B1 MnO: theory against experiment

### Lattice constant a
| source | value | notes |
|---|---|---|
| vdW-DF2 | 4.521 Å | calculated |
| MS2 | 4.408 Å | calculated |
| LAK | 4.462 Å | calculated |
| BEEF-vdW | 4.484 Å | calculated |
| revPBE | 4.475 Å | calculated |
| PBE0 | 4.429 Å | calculated |
| r²SCAN0 | 4.414 Å | calculated |
| r²SCAN+D4 | 4.403 Å | calculated |
| DFT-HSE06 | 4.428 Å | calculated |
| RPBE | 4.489 Å | calculated |
| PBE+U | 4.51 Å | calculated |
| SCAN | 4.408 Å | calculated |
| r²SCANh | 4.415 Å | calculated |
| DFT-r2SCAN | 4.415 Å | calculated |
| experiment | 4.449 Å | fcc, 298 K |

### Longitudinal speed of sound
| source | value | notes |
|---|---|---|
| r²SCAN+U | 6.85 km/s | calculated |
| experiment | 6.68 km/s | 293 K |
| experiment | 6.828 km/s | rock salt, single crystal, 303 K, Hill average from single-crystal constants, resonance |
| experiment | 6.739 km/s | rock salt, single crystal, 280 K, Hill average from single-crystal constants, ultrasonic pulse |
| experiment | 6.669 km/s | rock salt, single crystal, 296 K, Hill average from single-crystal constants, ultrasonic pulse |

### Young's modulus
| source | value | notes |
|---|---|---|
| DFT-r2SCAN | 165 GPa | calculated |
| r²SCAN+U | 179 GPa | calculated |
| experiment | 173 GPa | cubic, 293 K, polycrystal average from single-crystal data |
| experiment | 176 GPa | polycrystal, 298 K |

### C11
| source | value | notes |
|---|---|---|
| r²SCAN+U | 236 GPa | calculated |
| experiment | 224 GPa | NaCl structure, single crystal |
| experiment | 223 GPa | rocksalt, 298 K |
| experiment | 222 GPa | - |
| experiment | 226.4 GPa | manganosite, single crystal, 298 K |

### C44
| source | value | notes |
|---|---|---|
| r²SCAN+U | 77.8 GPa | calculated |
| experiment | 78 GPa | NaCl structure, single crystal |
| experiment | 79 GPa | - |
| experiment | 78.3 GPa | rocksalt, 296 K |
| experiment | 78.6 GPa | - |

### Static dielectric constant
| source | value | notes |
|---|---|---|
| r²SCAN+U and HSE06 | 20.7 | calculated |
| experiment | 18.1 | single crystal, 300 K, 100 Hz to 10 MHz |
| experiment | 20.6 | antiferromagnetic, rhombohedrally distorted rocksalt, single crystal, 5 K, far-infrared reflectivity |